DFT results

1. Ni3AgAu2In6 in R-3, +1.5% biaxial strain in the (0001) plane: r2SCAN density of states within about 0.4 eV of the Fermi energy 0.444 states/eV per atom, strain energy Es 3.985 meV per atom, average in-plane stress (tensile positive) 2.155 GPa
2. YCuMo2O8 in P-1: HSE06 (remark: without LO-TO splitting) highest phonon wavenumber at q = 0 (without LO–TO splitting) 930 cm-1
3. CsAgC2 in P42/mmc: r2SCAN (remark: without LO-TO splitting) highest phonon wavenumber at q = 0 (without LO–TO splitting) 2017 cm-1; vs experiment: highest zone-centre phonon 1965 cm⁻¹ (powder, Raman)
4. Al4N3P in P3m1: r²SCAN-L density of states within about 0.2 eV of the Fermi energy 0.035 states/eV per atom
5. LaZr3 in Pmm2: MACE-MPA-0 (machine-learned potential) mean atomic volume 25.4 Å³ per atom
6. BaPtSn3 in I4mm: PBEsol mean atomic volume 26.4 Å³ per atom
7. Ba2CdF6 in Immm: r2SCAN mean atomic volume 17.3 Å³ per atom
8. Ca2Pt3Ag in R-3m: r2SCAN out-of-plane (c-axis) ρλ product 16.74 10⁻¹⁶ Ω m²
9. TaRuFeZn in F-43m: r2SCAN minimum optical phonon frequency ω_min at the Γ point (imaginary modes negative) 163.2 cm-1
10. CuCd2AlSe4 in I-42m: PBEsol minimum optical phonon frequency ω_min at the Γ point (imaginary modes negative) 49.56 cm-1, Tr(κL)/3 at 300 K 4.066 W/(m K), basal-plane (⊥ c) lattice thermal conductivity at T = 300 K 4.216 W/(m K), κL,c(300 K) 3.768 W/(m K), mean κ_lat of the monoisotopic crystal at T = 300 K 4.111 W/(m K)
11. Pt2Ag3Au3 in Fmmm: SG4 mean atomic volume 16.2 Å³ per atom
12. Mo6IrCu in P4/mmm: r2SCAN mean atomic volume 14.9 Å³ per atom
13. titanium disulfide in P42/mnm: PBEsol+DMFT highest long-lived on-site d-electron moment in the paramagnetic (PM) phase 0.045 μ_B, maximum equal-time d-shell moment 1.462 μ_B
14. ordered Mg0.5Zn0.5S in P3m1, +2% uniaxial strain along [1-100]: RS-DDH computed band gap Eg 4.04 eV
15. HfTi2Ga in Pmmm: GAM mean atomic volume 17.8 Å³ per atom
16. InAl2NSb2 in Cm: r2SCAN (remark: without LO-TO splitting) highest phonon wavenumber at q = 0 (without LO–TO splitting) 838 cm-1